First-principles data

TaW2Mo (Immm, No. 71) / DFT-r2SCAN / volume 16.3 Å^3/atom
ordered W0.8Mo0.2S1.2Te0.8 (Cm, No. 8) / r2SCAN+D3(BJ) / volume 21.3 Å^3/atom
Y4ScCu5 (P4/mmm, No. 123) / DFT-r2SCAN / volume 20.0 Å^3/atom
Bi2Sb3GaTe9 (Cm, No. 8) / r2SCAN+D3(BJ) / volume 32.8 Å^3/atom
ZrTaSi (P-62m, No. 189) / DFT-r2SCAN / volume 17.9 Å^3/atom
Hg6Te5Se (Pm, No. 6) / PET-OMat-S+D3(BJ) (machine-learned potential) / volume 34.2 Å^3/atom
Hf5ZrB3N2 (P1) / PET-OMat-S (machine-learned potential) / volume 14.3 Å^3/atom
Cs2CuNiAs2 (P1, No. 1) / PET-OMat-S (machine-learned potential) / volume 31.4 Å^3/atom
ScAgTe2O8 (Cmmm) / MACE-MPA-0 (machine-learned potential) / volume 13.3 Å^3/atom
TiTaCo2Ni4 (Pmm2, No. 25) / DFT-PBEsol / volume 11.6 Å^3/atom
ordered Sc2SiTe0.5Se0.5 (P2/m, No. 10) / PET-OMat-S (machine-learned potential) / volume 22.0 Å^3/atom
Ti3Mo3Al2 (R32, No. 155) / EAM (force field) / volume 17.2 Å^3/atom
Mn2Fe3Co2 (C2/m, No. 12) / DFT-r2SCAN / volume 12.3 Å^3/atom
Rb2AgCl7 (C2/m, No. 12) / r2SCAN+rVV10 / volume 28.9 Å^3/atom
AgCu2Al4 (Fmm2, No. 42) / PET-OMat-S (machine-learned potential) / volume 15.0 Å^3/atom
Cu3Al (P63/mmc) / DFT-PBEsol / volume 12.1 Å^3/atom
Au2PdCu3 (P4/mmm) / PET-OMat-S (machine-learned potential) / volume 14.4 Å^3/atom
CoPdNi3 (R3m, No. 160) / MACE-MPA-0 (machine-learned potential) / volume 12.1 Å^3/atom
Sr3Ta2O8 (R-3m, No. 166) / DFT-PBEsol / volume 15.6 Å^3/atom
ScAgGe (P-6m2, No. 187) / DFT-PBEsol / volume 18.1 Å^3/atom
Cr3Si-type V3Ni / DFT-r2SCAN / volume 12.5 Å^3/atom
Ag3AuIn4O8 (R-3m) / r2SCANh / volume 14.6 Å^3/atom
neptunium monosulfide (NpS) (Fm-3m, No. 225) / DFT (LDA) / volume 19.3 Å^3/atom
IrRh (Pmmn, No. 59) / SevenNet-l3i5 (machine-learned potential) / volume 14.4 Å^3/atom
La4Zn4SiGe3 (C2) / DFT-r2SCAN / volume 22.9 Å^3/atom
In2S2Se (C2/c) / PET-OMAD-S (machine-learned potential) / volume 23.1 Å^3/atom
KCuFCl2 (I4/mcm, No. 140) / SevenNet-l3i5 (machine-learned potential) / volume 21.0 Å^3/atom
AlSiSe (C2/m) / rev-vdW-DF2 / volume 23.6 Å^3/atom
RuNi2Cu3 (Pm, No. 6) / DFT-PBEsol / volume 11.4 Å^3/atom
IrNi5Zn6 (Cmmm, No. 65) / DFT-PBEsol / volume 11.8 Å^3/atom
Rb2InBr5 (P4/mmm, No. 123) / DFT-PBEsol / volume 38.0 Å^3/atom
V5S4 (I4/m) / DFT-PBEsol / volume 13.6 Å^3/atom; vs expt.: volume = 14.47 Å³/atom (diffraction)